Relaxed structures from a DFT study of interstitial Au in MgAl2O4 (Fd-3m)

They can include metastable forms and reference structures, such as a clean host or a free molecule. Learned potentials proposed many of the starting structures, and made any amorphous part.

A periodic cell (Al52AuMg26O104, charge +2, atomic moments summing to 0.9 μB), relaxed in r2SCAN with forces of up to 0.18 eV/Å left:
183
Lattice="12.1271 4.0424 0 4.0424 0 12.1271 0 -12.1271 4.0424" pbc="T T T"
Mg 9.098 1.039 1.017
O 10.014 -2.158 1.889
O 1.919 -2.124 1.921
O 4.159 0.117 1.916
O 12.234 0.128 1.907
Al 2.025 -4.033 2.021
Al 8.089 -2.014 2.023
Al 6.072 0.005 2.015
Al 12.135 2.042 2.02
O 3.938 -4.147 2.129
O 6.189 -1.919 2.122
O 7.985 -0.112 2.111
O 10.225 2.164 2.12
Mg 7.074 -5.056 3.042
Mg 3.047 -1.007 3.032
Mg 11.097 -0.978 3.004
O 6.175 -8.185 3.939
O 3.939 -5.951 3.924
O 10.233 -4.151 3.923
O 2.138 -4.144 3.922
O 7.979 -1.908 3.913
O 6.177 -0.112 3.916
O 12.024 2.168 3.92
Al 6.072 -10.096 4.047
Al 2.042 -6.051 4.017
Al 10.111 -6.059 4.05
O 12.03 -5.947 3.959
Al 4.046 -4.04 4.041
Al 12.138 -4.038 4.034
Al 6.067 -2.022 4.036
Al 8.076 0.02 4.02
Al 10.098 2.054 4.018
Al 8.085 -8.071 4.051
O 12.234 -2.117 4.081
O 9.974 0.147 4.108
O 8.179 1.938 4.137
O 4.164 -10.211 4.16
O 1.908 -7.962 4.151
O 10 -7.956 4.154
O 8.205 -6.158 4.154
O 5.957 -3.933 4.152
O 4.155 -2.128 4.157
O 1.944 0.134 4.18
Mg 5.057 -7.058 5.045
Mg 9.075 -3.046 5.022
Mg 5.074 1.009 5.036
Mg 13.177 1.069 5.008
Mg 1.039 -11.118 5.05
O 1.9 -6.14 5.915
O 12.223 -3.874 5.95
O 5.954 -2.138 5.949
Al 12.109 -1.931 5.904
O 8.177 0.14 5.927
O 9.972 1.96 5.921
O 5.957 -10.204 5.956
O 8.201 -7.957 5.957
O 10 -6.155 5.958
O 4.147 -3.941 5.958
Al 10.08 0.067 6
Al 4.052 -10.099 6.05
Al 10.116 -8.062 6.062
Al 2.006 -8.044 6.054
Al 8.088 -6.058 6.065
Al 6.049 -4.049 6.06
Al 4.058 -2.03 6.064
O 10.161 -1.859 6.103
Al 2.078 -0.002 6.08
O 11.966 0.014 6.061
O 2.125 -9.965 6.179
O 3.923 -8.17 6.173
O 12.035 -8.166 6.177
O 6.175 -5.96 6.187
O 7.969 -4.146 6.18
O 2.154 -1.885 6.178
O 3.971 -0.091 6.202
Mg 7.066 -0.995 7.034
Mg 7.072 -9.075 7.063
Mg 3.01 -5.057 7.088
Mg 11.134 -5.053 7.06
O 11.992 -1.618 7.684
O 10.163 -0.037 7.925
O 3.94 -9.98 7.967
O 2.145 -8.191 8.008
O 10.234 -8.165 7.976
Al 4.093 -8.081 8.038
O 7.973 -5.943 7.989
O 6.161 -4.158 7.984
O 3.949 -1.917 7.982
Al 9.961 -1.908 7.973
Al 12.109 0.166 8.008
Al 2.038 -10.127 8.054
Al 12.14 -8.076 8.075
Al 6.067 -6.063 8.088
Al 8.047 -4.042 8.071
Al 4.111 -0.058 8.137
Al 14.171 2.052 8.09
O 5.945 -7.983 8.23
O 4.154 -6.183 8.218
O 12.26 -6.159 8.228
O 9.993 -3.904 8.186
O 8.152 -2.124 8.189
O 6.013 0.07 8.238
O 14.029 0.16 8.175
O 12.242 1.995 8.184
Au 12.27 -2.947 8.976
Mg 9.083 -7.083 9.092
Mg 5.063 -3.022 9.107
Mg 9.082 1.04 9.117
O 12.221 0.128 9.946
O 4.054 -8.01 10.045
O 12.289 -7.974 10.012
O 5.938 -6.195 10.019
O 14.1 -6.068 10.03
O 8.167 -3.931 9.992
Mg 14.184 -3.883 9.981
O 10.017 -2.135 9.96
O 14.032 1.929 9.995
Al 8.072 -10.086 10.089
Al 6.066 -8.1 10.138
Al 12.119 -6.151 10.141
Al 4.087 -5.999 10.119
Al 9.993 -4.083 10.139
Al 8.06 -2.012 10.117
Al 6.096 -0.016 10.144
Al 14.128 0.019 10.081
O 4.192 0.067 10.055
Al 12.124 2.049 10.116
O 6.152 -9.995 10.242
O 7.959 -8.182 10.224
O 10.218 -5.952 10.214
O 3.921 -4.134 10.214
O 6.185 -1.922 10.237
O 14.281 -1.924 10.232
O 8.006 -0.127 10.228
O 10.219 2.146 10.219
O 12.128 -4.306 10.362
Mg 11.094 -9.071 11.093
Mg 7.055 -5.058 11.136
Mg 11.134 -0.991 11.122
Mg 15.153 3.024 11.143
Mg 3.221 -9.336 11.348
O 7.988 -9.982 12.015
O 6.159 -8.21 12.035
O 14.306 -8.155 12.029
O 3.939 -5.932 12.023
O 10.217 -4.152 12.009
O 7.999 -1.923 12.014
O 6.205 -0.122 12.042
O 14.242 -0.097 12.006
O 12.022 2.143 12.018
Al 8.084 -8.076 12.135
Al 10.098 -6.081 12.15
O 12.007 -5.99 12.053
Al 4.042 -4.014 12.136
O 14.098 -3.965 12.135
Al 6.076 -2.02 12.145
Al 8.106 -0.003 12.137
Al 6.135 -10.142 12.179
O 9.993 -7.968 12.236
O 8.198 -6.166 12.232
Al 12.114 -4.076 12.215
O 5.951 -3.925 12.239
O 12.253 -2.167 12.228
O 4.16 -2.122 12.245
Al 14.159 -1.976 12.156
O 10.01 0.115 12.24
O 4.287 -10.33 12.368
Mg 5.063 -7.059 13.151
Mg 13.148 -7.097 13.173
Mg 9.096 -3.03 13.152
O 8.198 -7.964 14.037
O 9.999 -6.162 14.039
O 12.28 -3.955 14.043
O 6.015 -10.242 14.098
Al 8.09 -6.051 14.148
Al 4.102 -10.15 14.223
O 3.957 -8.22 14.246
Al 10.104 -8.076 14.158
O 14.297 -5.958 14.246
O 6.185 -5.943 14.249
Al 14.191 -4.058 14.16
O 12.013 -8.18 14.273
Mg 7.101 -9.074 15.183

A periodic cell (Al52AuMg26O104, charge +4, atomic moments summing to 0.9 μB), relaxed in r2SCAN with forces of up to 0.16 eV/Å left:
183
Lattice="12.1271 4.0424 0 4.0424 0 12.1271 0 -12.1271 4.0424" pbc="T T T"
Mg 9.095 1.023 1.016
O 1.912 -2.12 1.892
O 10.02 -2.146 1.916
O 4.135 0.117 1.894
O 12.251 0.11 1.911
Al 2.024 -4.042 2.015
Al 8.104 -2.01 2.04
Al 6.082 0 2.012
Al 12.139 2.006 1.99
O 3.929 -4.158 2.131
O 6.196 -1.901 2.124
O 7.991 -0.103 2.131
O 10.246 2.151 2.108
Mg 7.067 -5.056 3.027
Mg 3.05 -1.033 3.01
Mg 11.115 -0.999 3.016
O 6.161 -8.206 3.928
O 10.245 -4.151 3.941
Al 12.113 -4.024 3.944
O 8 -1.898 3.938
O 6.185 -0.092 3.914
O 12.029 2.125 3.889
Al 8.066 -8.087 4.033
Al 10.045 -6.077 4.026
Al 2.04 -6.034 4.027
O 3.921 -5.955 3.963
O 2.133 -4.155 3.952
Al 4.074 -4.011 4.004
Al 6.09 -2.002 4.027
Al 8.092 0.006 4.038
Al 10.098 2.015 4.027
O 9.983 -7.981 4.136
O 8.171 -6.174 4.146
O 12.035 -5.932 4.11
O 5.978 -3.912 4.122
O 4.177 -2.104 4.124
O 8.208 1.917 4.139
O 4.125 -10.215 4.152
O 1.876 -7.965 4.187
O 12.239 -2.149 4.186
O 1.902 0.07 4.153
O 10.016 0.118 4.152
Mg 1.185 -11.265 4.906
Mg 5.069 -7.085 5.046
Mg 5.076 1.003 5.05
Mg 13.147 1.039 5.036
Mg 9.11 -3.033 5.066
O 8.167 -7.982 5.945
O 9.945 -6.197 5.935
O 4.223 -3.854 5.874
O 5.984 -2.104 5.933
O 10.007 1.927 5.942
O 5.938 -10.209 5.95
Al 4.063 -10.137 6.037
Al 2.077 -8.087 6.009
Al 10.042 -8.115 6.042
Al 6.091 -4.013 6.019
Al 4.082 -1.981 6.031
Al 12.09 -1.909 6.01
Al 10.087 0.043 6.049
O 8.205 0.129 5.955
O 1.894 -6.175 6.072
Al 8.077 -6.064 6.061
O 12.227 -3.933 6.114
Al 2.035 -0.032 6.085
O 2.014 -9.998 6.189
O 3.899 -8.207 6.208
O 12.029 -8.05 6.165
O 6.15 -5.943 6.174
O 7.976 -4.149 6.178
O 2.148 -1.928 6.181
O 10.227 -1.883 6.194
O 3.93 -0.097 6.158
O 12.023 -0.069 6.185
Mg 11.757 -5.904 6.264
Mg 3.169 -4.906 6.902
Mg 7.08 -9.11 7.068
Mg 7.082 -0.994 7.06
O 3.902 -9.98 7.97
O 1.973 -8.198 7.986
O 10.229 -8.206 7.958
O 7.967 -5.937 7.971
O 6.129 -4.158 7.953
O 3.939 -1.913 7.958
O 12.028 -1.868 7.962
O 10.226 -0.071 7.98
Al 2.078 -10.218 8.122
Al 12.115 -8.18 8.102
Al 4.141 -8.109 8.101
Al 6.072 -6.049 8.063
Al 8.011 -4.058 8.057
Al 10.035 -1.917 8.104
Al 4.054 0.009 8.074
Al 12.108 0.103 8.101
Al 14.181 2.037 8.086
O 5.957 -7.947 8.166
O 3.968 -6.2 8.177
O 12.252 -6.218 8.187
Au 12.062 -4.044 8.157
O 8.202 -2.166 8.169
O 14.046 -0.031 8.191
O 5.958 0.118 8.179
O 12.279 1.929 8.187
O 10.086 -3.87 8.254
Mg 13.946 -2.185 8.461
Mg 9.108 -7.066 9.066
Mg 5.04 -3.029 9.095
Mg 9.083 1.053 9.094
O 5.92 -6.161 9.949
O 4.151 -7.979 9.969
O 12.233 -8.012 9.992
O 14.016 -6.198 9.989
O 8.191 -3.959 9.953
O 9.991 -2.127 9.999
O 4.167 0.111 10.004
O 12.249 0.129 9.988
O 14.062 1.896 9.973
Al 8.086 -10.085 10.091
Al 6.082 -8.079 10.108
O 11.961 -4.226 10.137
Al 8.085 -2.025 10.1
Al 6.094 -0.023 10.058
Al 12.135 2.042 10.119
O 6.174 -9.977 10.19
O 7.976 -8.171 10.199
Al 12.106 -6.169 10.192
Al 4.056 -6.056 10.168
O 10.21 -5.974 10.239
O 3.942 -4.15 10.232
Al 10.022 -4.05 10.197
O 6.2 -1.941 10.178
O 8.006 -0.129 10.173
Al 14.162 0.031 10.178
O 10.224 2.138 10.206
O 14.274 -1.891 10.272
Mg 3.018 -9.089 11.099
Mg 11.098 -9.104 11.138
Mg 7.057 -5.071 11.102
Mg 11.145 -1.018 11.114
Mg 15.159 3.027 11.111
O 6.259 -0.189 11.931
O 7.969 -9.979 12.001
O 6.172 -8.182 12.002
O 14.267 -8.189 12.018
O 3.943 -5.961 12.038
O 12.036 -5.933 12.028
O 10.249 -4.149 12.028
O 8.01 -1.951 11.992
O 14.271 -0.099 12.048
O 12.021 2.135 12.013
Al 6.063 -10.094 12.107
Al 8.085 -8.074 12.117
Al 4.054 -4.046 12.139
Al 6.096 -2.065 12.094
Al 14.149 -2.026 12.14
Al 8.132 -0.032 12.089
Al 10.112 2.019 12.113
O 4.151 -10.212 12.224
O 9.998 -7.969 12.243
O 8.19 -6.16 12.235
Al 10.092 -6.077 12.151
Al 12.15 -4.028 12.207
O 14.036 -3.95 12.246
O 5.962 -3.946 12.234
O 4.172 -2.118 12.232
O 12.244 -2.149 12.249
O 10.006 0.115 12.228
Mg 5.07 -7.077 13.132
Mg 13.159 -7.074 13.161
Mg 9.112 -3.03 13.161
O 5.949 -10.221 14.048
O 8.185 -7.966 14.034
O 9.988 -6.169 14.041
Al 4.056 -10.129 14.112
Al 10.1 -8.083 14.15
Al 8.082 -6.067 14.146
Al 14.151 -4.043 14.148
O 12.255 -3.941 14.067
O 3.958 -8.224 14.255
O 12.018 -8.189 14.254
O 6.165 -5.96 14.279
O 14.298 -5.961 14.289
Mg 7.075 -9.085 15.138

A periodic cell (Al52AuMg26O104, charge +5), relaxed in r2SCAN with forces of up to 0.22 eV/Å left:
183
Lattice="12.1271 4.0424 0 4.0424 0 12.1271 0 -12.1271 4.0424" pbc="T T T"
Mg 9.098 1.023 1.018
O 1.904 -2.118 1.894
O 10.018 -2.15 1.914
O 4.13 0.12 1.896
O 12.248 0.101 1.907
Al 2.023 -4.045 2.011
Al 8.104 -2.004 2.047
Al 6.085 -0.001 2.014
Al 12.136 1.982 1.985
O 3.923 -4.157 2.129
O 6.196 -1.898 2.127
O 7.997 -0.101 2.137
O 10.252 2.154 2.115
Mg 7.06 -5.055 3.036
Mg 3.034 -1.021 3.011
Mg 11.115 -1.009 3.009
O 6.164 -8.21 3.926
O 10.253 -4.153 3.938
Al 12.119 -4.037 3.909
O 7.999 -1.899 3.944
O 6.188 -0.091 3.918
O 12.031 2.097 3.892
Al 8.066 -8.088 4.037
Al 10.039 -6.08 4.022
Al 2.043 -6.041 4.015
O 3.918 -5.956 3.963
O 2.124 -4.164 3.951
Al 4.067 -4.007 3.997
Al 6.083 -1.999 4.026
Al 8.093 -0.001 4.044
Al 10.098 2 4.033
O 9.987 -7.982 4.141
O 8.168 -6.175 4.147
O 12.038 -5.934 4.114
O 5.968 -3.908 4.121
O 4.164 -2.097 4.119
O 1.857 0.113 4.133
O 8.22 1.91 4.148
O 4.125 -10.217 4.15
O 1.874 -7.973 4.179
O 12.237 -2.167 4.178
O 10.028 0.104 4.162
Mg 1.199 -11.267 4.91
Mg 5.074 -7.086 5.04
Mg 13.142 1.011 5.05
Mg 9.107 -3.042 5.062
Mg 5.084 1.006 5.052
O 8.167 -7.983 5.95
O 9.938 -6.194 5.937
O 4.209 -3.846 5.868
O 5.971 -2.1 5.931
O 5.942 -10.211 5.951
Al 4.073 -10.138 6.031
Al 2.093 -8.091 5.992
Al 10.037 -8.112 6.045
Al 6.08 -4.01 6.013
Al 4.07 -1.974 6.02
Al 12.09 -1.943 5.99
O 8.217 0.12 5.966
O 10.028 1.908 5.952
O 1.885 -6.191 6.072
Al 8.072 -6.062 6.06
O 12.227 -3.95 6.127
O 3.915 -0.088 6.143
Al 2.028 -0.013 6.078
Al 10.091 0.023 6.053
O 2.012 -9.988 6.195
O 3.906 -8.207 6.211
O 12.029 -8.02 6.193
O 6.144 -5.941 6.173
Mg 11.756 -5.914 6.216
O 7.966 -4.146 6.179
O 2.124 -1.911 6.17
O 10.233 -1.902 6.204
O 12.041 -0.119 6.229
Mg 3.167 -4.917 6.887
Mg 7.09 -9.12 7.069
Mg 7.074 -0.999 7.055
O 6.11 -4.158 7.95
O 3.924 -1.908 7.945
O 3.908 -9.973 7.972
O 1.961 -8.187 7.984
O 10.239 -8.205 7.968
O 7.963 -5.933 7.971
O 12.024 -2.062 7.99
O 10.262 -0.107 7.998
Al 2.095 -10.191 8.118
Al 12.107 -8.229 8.096
Al 4.176 -8.109 8.097
Al 6.074 -6.049 8.062
Al 7.974 -4.061 8.055
Au 12.068 -4.05 8.146
Al 10.011 -1.936 8.108
Al 4.051 0.014 8.065
Al 12.114 0.154 8.106
Al 14.178 2.066 8.08
O 5.977 -7.946 8.166
O 3.967 -6.208 8.173
O 12.22 -6.034 8.187
O 8.195 -2.179 8.164
O 14.019 -0.063 8.183
O 5.953 0.115 8.169
O 12.279 1.955 8.18
O 10.103 -3.892 8.253
Mg 13.99 -2.18 8.461
Mg 9.109 -7.058 9.068
Mg 5.025 -3.022 9.091
Mg 9.093 1.043 9.094
O 5.923 -6.163 9.948
O 8.187 -3.961 9.943
O 4.158 -7.982 9.963
O 12.214 -7.973 9.957
O 14.004 -6.181 9.978
O 9.983 -2.136 9.995
O 4.161 0.108 9.993
O 12.245 0.124 9.975
O 14.059 1.893 9.96
Al 8.096 -10.09 10.099
Al 6.095 -8.08 10.109
O 11.958 -4.202 10.113
Al 8.075 -2.025 10.104
Al 6.091 -0.025 10.051
Al 12.135 2.051 10.125
O 6.186 -9.978 10.19
O 7.99 -8.175 10.201
Al 4.062 -6.059 10.172
Al 12.101 -6.147 10.214
O 10.213 -5.962 10.244
O 3.936 -4.152 10.225
Al 10.009 -4.048 10.205
O 6.195 -1.944 10.173
O 8.005 -0.134 10.166
Al 14.16 0.027 10.179
O 10.229 2.136 10.203
O 14.273 -1.896 10.275
Mg 3.019 -9.081 11.098
Mg 11.095 -9.08 11.127
Mg 7.054 -5.071 11.103
Mg 11.14 -1.021 11.113
Mg 15.156 3.026 11.107
O 6.258 -0.192 11.925
O 7.98 -9.984 12.004
O 6.18 -8.185 11.998
O 14.256 -8.17 12.007
O 3.943 -5.962 12.036
O 12.035 -5.916 12.032
O 10.254 -4.14 12.029
O 8.006 -1.955 11.991
O 14.268 -0.099 12.046
O 12.025 2.132 12.013
Al 6.07 -10.097 12.105
Al 8.091 -8.075 12.118
Al 4.051 -4.048 12.133
Al 6.091 -2.066 12.092
Al 14.147 -2.027 12.14
Al 8.133 -0.034 12.086
Al 10.114 2.017 12.112
O 4.152 -10.213 12.211
O 10.005 -7.96 12.243
O 8.19 -6.156 12.234
Al 10.084 -6.072 12.158
Al 12.146 -4.017 12.239
O 14.027 -3.952 12.246
O 5.957 -3.945 12.231
O 4.167 -2.116 12.232
O 10.006 0.113 12.228
O 12.241 -2.147 12.254
Mg 5.075 -7.079 13.122
Mg 13.155 -7.066 13.167
Mg 9.108 -3.024 13.167
O 5.945 -10.226 14.041
O 8.19 -7.964 14.032
O 9.988 -6.166 14.042
Al 4.054 -10.135 14.096
Al 8.082 -6.067 14.146
Al 14.15 -4.044 14.147
O 12.254 -3.938 14.082
O 3.958 -8.231 14.234
Al 10.102 -8.083 14.15
O 12.021 -8.186 14.258
O 6.164 -5.964 14.274
O 14.299 -5.962 14.288
Mg 7.08 -9.093 15.126

A periodic cell (Al24AuMg12O48, charge +3), relaxed in r2SCAN with forces of up to 0.11 eV/Å left:
85
Lattice="-8.0847 -4.0424 4.0424 -4.0424 4.0424 8.0847 -4.0424 8.0847 -4.0424" pbc="T T T"
Al -2.028 4.034 -2.008
Al -4.032 6.039 -1.99
Al -5.989 8.054 -2.045
O -5.965 6.179 -1.857
O -10.026 3.903 -0.089
O -4.17 6.178 -0.086
Al -1.993 2.017 0.018
Al -8.102 3.955 0.025
Al -6.043 5.924 0.011
O -5.932 8 -0.047
O -6.178 4.076 0.118
O -8.022 5.802 0.1
O -3.904 1.85 0.171
Au -7.889 8.215 0.29
Mg -6.237 10.055 0.304
Mg -7.055 1 1.021
Mg -11.109 5.022 1.042
O -10.225 1.884 1.944
O -7.986 4.089 1.935
O -6.226 5.94 1.885
O -2.101 1.92 2.03
Al -4.055 2.135 2.002
Al -6.082 4.034 2.011
O -5.929 2.126 2.146
O -4.176 4.002 2.077
Al -8.118 5.933 2.084
Al -10.104 8.106 2.106
O -8.16 -0.124 2.159
O -3.869 0.137 2.222
O -12.237 3.926 2.184
O -10.03 6.174 2.167
O -8.204 7.889 2.201
Mg -5.143 -1.291 2.918
Mg -9.101 2.999 3.047
Mg -5.105 7.099 2.987
O -4.125 2.349 3.886
O -5.98 4.002 3.907
O -8.157 -1.89 3.963
O -10.002 -0.124 3.97
Al -8.156 0.022 4.006
Al -6.043 2.139 4.044
Al -4.087 4.164 4.004
O -8.216 6.173 3.96
O -10.007 7.974 3.956
O -7.905 1.887 4.108
Al -12.052 4.006 4.083
Al -10.106 6.064 4.072
Al -8.071 8.071 4.131
O -5.886 0.132 4.203
O -10.206 4.164 4.156
O -12.144 5.956 4.16
O -6.187 8.165 4.191
O -7.994 9.967 4.199
Mg -11.109 1.045 5.051
Mg -7.058 5.096 5.054
Mg -11.109 9.08 5.102
O -7.863 0.174 5.837
O -6.131 1.94 5.94
O -3.947 4.178 5.928
Al -8.03 2.062 6.027
O -11.988 4.142 5.962
O -10.226 5.952 5.955
O -7.983 8.171 6.01
O -8.169 3.943 6.137
Al -10.095 4.045 6.069
Al -12.112 6.05 6.127
Al -14.168 8.069 6.116
O -9.935 2.123 6.158
O -14.041 6.168 6.203
O -5.944 6.172 6.212
O -12.252 7.955 6.194
Mg -8.904 -0.872 6.895
Mg -4.999 3.023 7.075
Mg -9.081 7.021 7.104
Al -10.088 2.007 8.038
O -8.158 2.136 7.982
O -9.932 3.93 7.993
Al -8.055 4.031 7.977
O -12.251 6.13 8
O -10.177 0.005 8.149
O -12.005 1.947 8.142
Al -14.172 6.026 8.093
O -6.179 4.141 8.245
O -10.266 1.834 9.894
Al -12.146 2.017 10.084

A periodic cell (Al24AuMg12O48, charge -1), relaxed in r2SCAN with forces of up to 0.15 eV/Å left:
85
Lattice="-8.0847 -4.0424 4.0424 -4.0424 4.0424 8.0847 -4.0424 8.0847 -4.0424" pbc="T T T"
Al -4.045 6.152 -1.969
O -5.912 6.339 -1.803
Al -2.032 2.028 -0.06
O -4.16 6.274 -0.052
O -10.108 3.971 -0.034
Al -8.198 4.074 0.047
O -6.236 4.233 0.027
O -5.991 8.098 -0.028
O -3.933 1.96 0.056
O -8.018 6.001 0.081
Al -6.085 6.19 0.053
Mg -7.118 1.055 0.995
Mg -11.212 5.24 1.038
Mg -7.288 9.209 1.038
O -2.068 2.019 1.829
O -10.233 1.978 1.943
Al -3.967 2.151 1.922
Al -6.057 4.082 1.944
O -7.971 4.172 1.907
O -6.197 5.973 1.911
O -8.251 -0.108 2.033
Al -10.129 0.048 2.024
O -3.869 0.328 1.988
O -5.942 2.206 2.002
O -4.173 4.036 2.02
Al -2.009 0.135 2.062
Al -8.067 6.045 2.1
O -12.23 4.04 2.19
O -9.916 6.145 2.21
O -8.177 7.889 2.21
Mg -4.978 -1.077 2.716
Mg -9.126 3.105 3.012
Mg -5.129 7.111 3.056
O -8.292 -2.025 3.746
O -4.022 2.26 3.717
O -6.124 0.07 3.82
Al -5.94 2.017 3.849
O -5.966 3.944 3.844
O -9.965 -0.073 3.894
Al -8.056 -0.112 3.869
Al -4.039 4.075 3.967
O -8.174 6.134 4.009
O -7.933 1.908 4.082
Al -12.168 4.116 4.092
O -10.219 4.158 4.239
O -12.014 5.994 4.217
Al -10.097 6.072 4.16
Al -8.105 8.087 4.152
O -6.224 8.235 4.181
O -8.027 10.015 4.215
O -9.882 7.856 4.566
Mg -11.102 1.057 4.989
Mg -7.058 5.002 5.059
O -5.512 1.774 5.544
O -7.828 -0.497 5.57
Al -5.936 -0.118 5.644
Mg -11.132 9.119 5.61
Al -8.283 2.215 5.799
O -4.042 4.103 5.867
O -12.09 4.177 6.001
O -10.3 5.906 6.099
Al -12.219 6.078 6.12
O -6.032 6.21 6.11
O -7.922 8.286 6.086
O -10.032 2.159 6.212
O -8.232 3.958 6.228
Al -10.205 4.086 6.161
O -14.147 6.183 6.22
O -12.396 7.941 6.274
Mg -5.126 2.966 7.048
Mg -9.124 7.117 7.031
Mg -9.022 -0.936 7.052
Au -7.06 1.03 7.333
O -10.059 3.954 8.006
O -12.333 6.201 8.031
O -12.064 1.922 8.149
Al -14.23 6.109 8.123
O -10.221 0.152 8.185
Al -10.128 2.039 8.215
Al -8.102 4.066 8.209
O -6.206 4.167 8.188
O -8.42 2.359 8.822
Al -12.244 1.961 10.027
Al -10.238 -0.005 10.144
O -10.425 1.851 10.076

A periodic cell (Al24AuMg12O48, charge -1), relaxed in r2SCAN with forces of up to 0.15 eV/Å left:
85
Lattice="-8.0847 -4.0424 4.0424 -4.0424 4.0424 8.0847 -4.0424 8.0847 -4.0424" pbc="T T T"
Al -4.027 6.057 -1.953
Al -6.02 8.076 -1.967
O -5.95 6.109 -1.909
Au -4.218 2.247 -0.174
O -10.032 4.031 -0.066
O -4.172 6.119 -0.101
O -5.993 7.934 -0.116
Al -6.041 5.986 -0.022
Al -1.845 2.031 0.054
Al -8.107 4.043 0.089
O -6.197 4.085 0.053
O -7.961 5.947 0.138
Mg -6.99 1.078 0.821
Mg -11.092 5.07 1.117
Mg -7.005 9.081 1.071
O -6.026 5.845 1.769
O -3.868 0.086 1.968
O -2.082 1.906 1.977
Al -6.024 4.003 2.044
O -7.936 4.184 2.001
Al -7.906 6.09 2.03
Al -10.037 0.057 2.09
O -10.261 1.98 2.06
O -8.189 8.033 2.14
Al -10.031 8.072 2.075
O -8.09 -0.07 2.158
Al -4 2 2.208
O -5.939 2.105 2.218
O -12.238 3.943 2.207
O -4.113 3.916 2.242
O -9.873 6.134 2.234
Mg -5.044 -1.016 3.057
Mg -9.051 3.026 3.12
Mg -5.301 6.956 3.183
O -7.368 6.4 3.693
O -8.094 -1.897 3.986
O -9.878 -0.07 3.998
O -4.123 2.117 4.04
O -5.945 3.916 4.019
Al -10.18 5.918 3.995
Al -7.996 0.011 4.056
Al -6.044 2.027 4.121
Al -4.059 4.059 4.126
O -9.92 7.876 4.093
Al -7.926 8.077 4.074
O -6.118 0.092 4.216
O -7.925 1.887 4.226
Al -12.188 3.946 4.195
O -10.328 4.034 4.238
O -7.987 10.028 4.225
O -11.986 5.934 4.299
O -6.067 8.378 4.281
Mg -11.12 1.005 5.097
Mg -7.148 5.146 5.134
Mg -11.153 9.083 5.053
O -9.026 5.759 5.281
O -7.894 0.031 6.026
O -6.13 1.849 6.037
O -12.376 4.075 6.002
O -3.924 4.179 6.009
O -7.95 8.213 5.992
Al -8.06 1.94 6.113
Al -9.856 4.2 6.14
Al -14.146 8.1 6.126
O -9.951 2.101 6.205
O -5.849 6.211 6.222
O -12.172 7.919 6.241
O -8.009 3.76 6.287
Al -12.301 5.895 6.293
O -14.111 6.233 6.273
Mg -9.752 7.343 6.299
O -10.655 5.683 6.858
Mg -5.032 3.036 7.093
Mg -9.058 -1.029 7.172
O -8.171 1.995 8.005
Al -10.112 1.976 8.083
O -9.863 3.767 8.11
O -12.007 1.906 8.231
Al -8.005 3.843 8.168
Al -14.209 6.169 8.24
O -12.44 6.29 8.248
O -10.208 0.08 8.255
O -6.11 4.142 8.275
O -10.173 1.882 10.028
Al -12.067 2.063 10.119

A periodic cell (Al24AuMg12O48, charge +5), relaxed in HSE06:
85
Lattice="-8.0847 -4.0424 4.0424 -4.0424 4.0424 8.0847 -4.0424 8.0847 -4.0424" pbc="T T T"
Al -2.049 4.055 -1.999
Al -4.037 6.075 -2.008
O -6.071 6.207 -1.867
O -9.99 3.931 -0.07
O -4.189 6.234 -0.091
O -6.154 8.009 -0.087
Al -2.041 2.036 -0.013
Al -8.107 3.899 0.044
Al -6.002 6.001 0.043
O -3.958 1.877 0.139
O -6.226 4.169 0.114
O -7.998 6.138 0.114
Mg -6.25 9.963 0.388
Mg -11.113 5.074 1.007
Mg -7.055 0.97 1.058
O -10.249 1.915 1.93
O -7.998 4.169 1.89
O -6.203 5.949 1.908
Al -1.964 0.013 1.956
O -2.184 1.903 2.02
Al -4.093 2.109 1.952
Al -6.083 4.055 2.033
O -8.237 7.948 1.982
O -3.964 0.1 2.102
Al -8.105 5.999 2.109
Mg -4.437 -1.854 2.198
O -8.226 -0.098 2.161
O -5.958 2.161 2.153
O -4.164 3.942 2.176
O -12.273 3.952 2.181
O -10.013 6.169 2.159
Mg -9.112 3.027 3.008
Mg -5.108 7.141 3.004
O -4.165 1.97 3.947
O -5.939 3.942 3.947
O -8.162 6.215 3.933
O -9.913 7.942 3.867
O -8.233 -1.887 3.974
O -10.054 -0.109 3.977
Al -8.194 0.007 4.002
Al -12.009 4.05 4.047
Al -10.067 6.06 4.037
Au -4.097 0.013 4.089
O -7.983 1.896 4.113
Al -6.159 2.112 4.055
O -10.189 4.186 4.148
Al -4.093 4.211 4.057
Al -8.052 8.103 4.147
O -6.034 0.162 4.187
O -12.193 5.97 4.155
O -6.211 8.209 4.177
O -8.024 9.997 4.184
Mg -10.93 8.98 4.972
Mg -11.147 1.049 5.076
Mg -7.057 5.083 5.063
O -7.917 0.168 5.864
O -12.006 4.155 5.921
O -3.981 4.18 5.94
O -10.249 6 5.911
O -6.208 1.941 5.963
Al -8.087 2.05 6.018
O -8.025 8.219 6.005
Al -6.105 0.013 6.098
O -8.198 3.925 6.14
Al -10.113 4.055 6.064
Al -12.115 6.047 6.111
O -9.962 2.11 6.2
O -14 6.227 6.239
O -5.979 6.195 6.199
O -12.241 8.163 6.227
Mg -9.023 -0.87 6.88
Mg -5.057 3.036 7.063
Mg -9.126 7.062 7.097
O -9.971 3.956 7.957
Al -8.098 4.061 7.96
O -12.217 6.135 7.982
Al -10.162 2.065 8.065
O -8.205 2.139 8.142
Al -14.182 6.052 8.104
O -10.278 -0.055 8.191
O -12.032 1.976 8.167
O -6.231 4.158 8.223
O -10.288 1.883 9.949
Al -12.154 2.058 10.132
Al -10.185 0.012 10.176
